## trigonal Hf2SSe3 in No. 156
optB88-vdW results
cell volume per atom: 25 Å^3/atom

## orthorhombic LuHf2Zr intermetallic in No. 25
WC results
cell volume per atom: 23 Å^3/atom

## orthorhombic molybdenum rhenium cobalt phosphide MoReCo2P2 in No. 31
PBE results
cell volume per atom: 12 Å^3/atom

## orthorhombic lithium tantalum niobium oxide Li2TaNbO6 in No. 38
PBE results
cell volume per atom: 14 Å^3/atom

## tetragonal Ge2SiN4 in No. 122, +3% uniaxial strain along [100]
PBE results
cell volume per atom: 11 Å^3/atom

## orthorhombic W2AgPt intermetallic in No. 25
PET-OMat-S (machine-learned potential) results
cell volume per atom: 16 Å^3/atom

## chalcopyrite CuInSe2 in I-42d, -1% biaxial strain in the (001) plane
PET-OMat-S+D3(BJ) (machine-learned potential) results
cell volume per atom: 24 Å^3/atom
lab value: unstrained CuInSe2 (I-42d): volume = 24.29 Å³/atom (diffraction)

## monoclinic La4B2N5 in No. 12, +1.6% uniaxial strain along [100]
CHGNet 0.3.0 (machine-learned potential) results
cell volume per atom: 15 Å^3/atom

## cubic manganese aluminum in No. 221
PBEsol results
cell volume per atom: 12 Å^3/atom

## CaF2-type nickel disilicide
GFN1-xTB (tight binding) results
cell volume per atom: 15 Å^3/atom
lab value: volume = 13.17 Å³/atom (diffraction)

## tetragonal Sn2GeSiO8 in No. 82
MACE-MPA-0 (machine-learned potential) results
cell volume per atom: 10 Å^3/atom

## Li2Mn3GaO6 in C2
PBE+U results
cell volume per atom: 10 Å^3/atom

## SnTiO3 in Amm2, at 2.5 GPa
r2SCAN results
cell volume per atom: 12 Å^3/atom

## rhombohedral Cu2Pt intermetallic in No. 155
vdW-DF results
cell volume per atom: 14 Å^3/atom

## monoclinic lanthanum lead tin sulfide La2PbSnS6 in No. 14, -2.4% uniaxial strain along [100]
PET-OMat-S (machine-learned potential) results
cell volume per atom: 26 Å^3/atom

## tetragonal TiSiC2 in No. 115
r2SCAN+rVV10 results
cell volume per atom: 12 Å^3/atom